Computed values

- Ni5U2O12 in R-3, rhombohedral: r2SCAN+rVV10 volume 11 Å³/atom
- Bi2CoMnO6 in C2/c: DFT-r2SCAN volume 12 Å³/atom
- mercury tungstate in C2/c, monoclinic: DFT-PBE volume 15 Å³/atom; vs measured: volume = 13.47 Å³/atom (295 K, diffraction)
- Y2BiO3Br3 in C2/m: DFT-r2SCAN volume 22 Å³/atom
- ZrTa7SeS in P4/nmm, tetragonal: DFT-PBE volume 19 Å³/atom
- HfTa2O6F2 in Cmm2, orthorhombic: DFT-r2SCAN volume 13 Å³/atom
- TbPd2Zn in Fm-3m, cubic: DFT-PBE volume 18 Å³/atom
- ThCl2F2 in P2/c, monoclinic: r2SCAN+rVV10 volume 20 Å³/atom
- KBS2O8 in C2, monoclinic: DFT-HSE06 volume 14 Å³/atom
- EuCu2Ge2 in I4/mmm, tetragonal: DFT-r2SCAN volume 18 Å³/atom
- Re3S4Br in P-1: DFT-PBE volume 25 Å³/atom
- TaRuP in Pnma, orthorhombic: DFT-r2SCAN volume 14 Å³/atom
- EuIn2O4 in Fd-3m: r2SCAN+rVV10 volume 15 Å³/atom
- Ca3ScPd12Ge2 in P21/m, monoclinic: DFT-r2SCAN volume 18 Å³/atom
- B1 silver chloride: r2SCAN+rVV10 volume 21 Å³/atom; vs measured: volume = 21.33 Å³/atom (diffraction)
- Li2EuBe2Ge2 in R-3m, rhombohedral: r2SCAN+rVV10 volume 17 Å³/atom